{"compound": "Ga3AsSb2", "space_group": "P3m1", "system": "Mg substituting for Ga (next to 3 As and 1 Sb), 1 in 12", "method": "DFT-LDA", "DOS near E_F (about ±0.4 eV) [states/eV per atom]": 0.142}
{"compound": "rock-salt CdS", "space_group": "Fm-3m", "system": "(001) surface, 16.2 Å film", "method": "DFT-LDA", "remark": "doubtful", "electron work function [eV]": 5.27, "experiment": "CdS (P63mc): work function 5.01 eV"}
{"compound": "Ti6ZrHfO16", "space_group": "Pmmm, No. 47", "method": "LDA+U", "theoretical E_gap [eV]": 2.23}
{"compound": "D019 Rh3Mo", "system": "(0001) slab, film 8.7 angstroms in thickness", "method": "DFT (PBEsol)", "electron work function [eV]": 5.22}
{"compound": "CaHF", "space_group": "F-43m", "system": "Ba substituting for Ca, 1 in 8", "method": "PBE0@PBE", "theoretical largest energy gap near the Fermi level [eV]": 6.327, "theoretical E_LUMO − E_HOMO [eV]": 6.327}
{"compound": "ZrHfBa2O6", "space_group": "P4/mmm, No. 123", "system": "N-for-O substitution (N(O)) (next to 2 Hf), site fraction 1/18", "method": "AM05", "total spin magnetic moment of the cell [μ_B]": 1, "largest single-site spin moment (m_max) [μ_B]": 0.635}
{"compound": "ordered SnS1.4Se0.6", "space_group": "Cm, No. 8", "method": "PET-OMAD-S+D3(BJ) (machine-learned potential)", "lowest q = 0 optical phonon frequency ν_opt (minus sign if imaginary) [cm^-1]": 33.42}
{"compound": "ordered In0.8Al0.2Sb", "space_group": "Cm, No. 8", "system": "Pb-for-In substitution (Pb(In)) (site 1 of 4), site fraction 1/12", "method": "DFT-LDA", "theoretical E_LUMO − E_HOMO [eV]": 0.000}
{"compound": "β-silicon nitride", "system": "(0001) slab, film 5.9 angstroms in thickness", "method": "GLLB-SC", "theoretical E_gap [eV]": 4.71, "experiment": "bulk Si3N4 (cubic spinel, Fd-3m): band gap 4.8 eV (powder, soft X-ray absorption and emission spectroscopy)"}
{"compound": "AlIn2P2Sb", "space_group": "I-4m2, No. 119", "method": "vdW-DF-cx", "theoretical largest energy gap near the Fermi level [eV]": 0.439, "theoretical E_LUMO − E_HOMO [eV]": 0.439}
{"compound": "GaSi5N8", "space_group": "P-1", "system": "far pair", "method": "DFT (PBE)", "theoretical largest energy gap near the Fermi level [eV]": 4.232, "theoretical E_LUMO − E_HOMO [eV]": 0.000}
{"compound": "ordered Cs0.5K0.5F", "space_group": "P4/mmm, No. 123", "method": "DFT (r2SCAN)", "mean atomic volume [Å³ per atom]": 23.7}
{"compound": "Y4Sb2S3", "space_group": "P-6m2", "method": "DFT (PBEsol)", "theoretical E_LUMO − E_HOMO [eV]": 0.000}
{"compound": "CdZn3Mg2O6", "space_group": "Cm, No. 8", "method": "DFT (PBE)", "remark": "doubtful: it includes the strain energy of another functional's geometry", "formation energy from the elements [eV/atom]": -1.66}
{"compound": "bismuth telluride iodide", "space_group": "P3m1, No. 156", "method": "PBE+D3(BJ)", "electron band mass [m0]": 0.32}
{"compound": "ordered Zr0.5Ti0.5N", "space_group": "P4/mmm, No. 123", "system": "(1 1 0) slab, film 11.1 angstroms in thickness", "method": "DFT (PBE)", "average distance from each atom to its closest neighbor [angstrom]": 2.166, "vertical distance between the film's topmost and bottommost nuclei [angstrom]": 9.038, "shortest nearest-neighbor distance [angstrom]": 2.052}
{"compound": "Na2CuF4", "space_group": "P21/c", "method": "hybrid DFT (HSE06)", "total magnetic moment per atom [μB per atom]": 0.14}
{"compound": "Sn2H", "system": "ultrathin sheet, Cl substitution at the outermost H sites", "method": "DFT (PBEsol)", "remark": "doubtful", "electron work function [eV]": 6.20}
{"compound": "NbTaY2O8", "space_group": "C2, No. 5", "system": "N-for-O substitution (N(O)) (site 4 of 4), site fraction 1/16", "method": "rVV10", "total spin magnetic moment of the cell [μ_B]": 1, "largest single-site spin moment (m_max) [μ_B]": 0.478}
{"compound": "cadmium(II) chloride", "space_group": "R-3m, No. 166", "system": "ultrathin sheet, 1-layer", "method": "DFT (r2SCAN)", "EA [eV]": 3.80}
{"compound": "theta-aluminum oxide", "space_group": "C2/m, No. 12", "system": "(0 0 1) slab, film 21.9 angstroms in thickness", "method": "PET-MAD-S 1.6 (machine-learned potential)", "specific surface energy [J/m²]": 1.72, "experiment": "Al2O3 (phase not stated): mean surface energy 0.905 J/m² (face)"}
{"compound": "rutile (titania)", "method": "DFT (r2SCAN)", "theoretical largest energy gap near the Fermi level [eV]": 2.220, "theoretical E_LUMO − E_HOMO [eV]": 2.220, "experiment": "band gap 3.1 eV (rutile, nominal reported gap)"}
{"compound": "cubic aluminium phosphide", "system": "neutral Al-on-P antisite defect (Al(P)), simulation box of 54 atoms", "method": "revPBE", "total spin magnetic moment of the cell [μ_B]": 1.998, "largest single-site spin moment (m_max) [μ_B]": 0.177}
{"compound": "rh-indium(III) oxide", "system": "(0001) slab, film 9.8 angstroms in thickness", "method": "DFT (PBEsol)", "EA [eV]": 5.59, "experiment": "In2O3 (Ia-3): electron affinity 4.5 eV"}